At the RS-DDH+SOC level, Cs4GaI5 [I4] shows a theoretical E_gap of 5.3 eV.
At the DFT (LDA) level, WPd4 [I4/m] shows a theoretical E_gap of 0.0 eV.
According to DFT (LDA), Ti4AlGe [I422] has a theoretical E_gap of 0.0 eV.
At the BEEF-vdW level, CdTl4P4S [R3m] shows a theoretical E_gap of 0.0 eV.
According to hybrid DFT (HSE06), CaPtP [P-6m2] has a theoretical E_gap of 0.0 eV.
According to hybrid DFT (HSE06), Ta3P5 [Cmcm] (+3% biaxial (010) strain at constant perpendicular cell length) has a theoretical E_gap of 0.0 eV.
According to PBEsol0, α-cristobalite germania [P41212] has a theoretical E_gap of 6.1 eV. Measurements on GeO2 (rutile, P42/mnm) find a band gap of 4.68 eV (10 K, optical absorption).
According to DD-RSH-CAM, K2ZnS2 [Ibam] has a theoretical E_gap of 4.9 eV. In experiments on it, the band gap is 3.9 eV (powder, diffuse reflectance).
At the TPSSh level, Mg2ZnCdO4 [I-4] shows a theoretical E_gap of 2.4 eV.
At the DFT-PBEsol level, Rb2KTcO4 [I-4] (at a pressure of 2.5 GPa) shows a theoretical E_gap of 0.9 eV.
At the DFT (r2SCAN) level, orthorhombic cesium lead tribromide [Pnma] shows a theoretical E_gap of 3.3 eV.
At the HISS+SOC level, caesium hexafluorobromate [R-3m] (ε_biax = +1.5% in the (11-20) plane) shows a theoretical E_gap of 5.7 eV.
At the MS0 level, IrRu7 [Fm-3m] (on the lattice of IrPt7) shows a theoretical E_gap of 0.0 eV.
According to hybrid DFT (HSE06), molybdenum diphosphide [C2/m] (lattice fixed to that of NbP2) has a theoretical E_gap of 0.0 eV. In the lab, unstrained MoP2 (orthorhombic Cmc21) shows a band gap of 0 eV (metallic, no gap).
At the hybrid DFT (HSE06) level, half-Heusler TiPtGe [F-43m] (ε_biax = +0.8% in the (001) plane) shows a theoretical E_gap of 1.6 eV.
At the hybrid DFT (HSE06) level, In5Ga2P5As2 [R3m] (at a pressure of 2 GPa) shows a theoretical E_gap of 1.0 eV.